{"compound": "TaNbAsP", "space_group": "Imm2", "system": "(100) surface, 8.4 Å film", "method": "DFT-PBE", "vacuum work function [eV]": 4.7}
{"compound": "TiTa2Si6(001) surface", "space_group": "C222", "system": "slab thickness = 13.1 Å", "method": "vdW-DF2", "vacuum work function [eV]": 4.0}
{"compound": "LaB4C2", "space_group": "Amm2", "method": "TPSS", "remark": "doubtful: the average over energy may be far from the value at the Fermi level itself, and can even change the other way", "electronic density of states near the Fermi level (within about 0.4 eV) [states/eV per atom]": 0.205}
{"compound": "Mg2Zn3CdSSe5", "space_group": "P3m1", "method": "PBE+D3(BJ)", "conduction-band effective mass [m_e]": 0.13}
{"compound": "VMoB4", "space_group": "Pmmm", "system": "neutral vanadium-on-molybdenum antisite defect, relative to the pure elements, supercell of 24 atoms", "method": "DFT (LDA)", "remark": "doubtful: it includes the strain energy of another functional's geometry", "formation energy [eV]": -1.3}
{"compound": "cubic nickel diarsenide", "method": "PET-OMat-S (machine-learned potential)", "Voigt–Reuss–Hill shear modulus [GPa]": 49.04, "Young's modulus E in the Hill approximation [GPa]": 129.1, "stiffness matrix element C11 [GPa]": 214.1, "stiffness matrix element C12 [GPa]": 68.95, "stiffness matrix element C44 [GPa]": 37.56, "polycrystalline Poisson's ratio ν (Hill average)": 0.317}
{"compound": "HfZr2N3", "space_group": "P-3m1", "system": "neutral N vacancy (next to 6 Zr), 24-atom cell", "method": "DFT-PBE", "average outward breathing displacement of the defect's nearest neighbours [angstrom]": 0.044, "maximum host-atom displacement Δr_max [angstrom]": 0.044}
{"compound": "MoNi4", "space_group": "I4/m", "method": "DFT-PBE", "atomic volume [Å^3/atom]": 12, "experiment": "volume 11.66 Å³/atom (diffraction)"}
{"compound": "NbSn2S3Se3", "space_group": "P3m1", "method": "optB88-vdW", "electronic density of states near the Fermi level (within about 0.4 eV) [states/eV per atom]": 0.243}
{"compound": "ZnS", "space_group": "Cm", "system": "neutral S-on-Zn antisite (site 5 of 5), 30-atom cell", "method": "HSE06@PBE", "calculated widest gap in the density of states around EF [eV]": 2.046, "calculated HOMO-LUMO gap [eV]": 2.046, "experiment": "undoped ZnS (β (cubic)): band gap 3.6 eV (direct)"}
{"compound": "NaCl-type barium sulfide(110) surface", "system": "slab thickness = 9.1 Å", "method": "BLYP+D3(BJ)", "calculated bandgap energy [eV]": 2.4, "experiment": "bulk BaS (rock salt, Fm-3m): band gap 3.78 eV (indirect)"}
{"compound": "SnGeS3Se", "space_group": "C2/m", "system": "neutral sulfur-on-germanium antisite defect, relative to the pure elements, supercell of 24 atoms", "method": "DFT (LDA)", "formation energy [eV]": 1.4}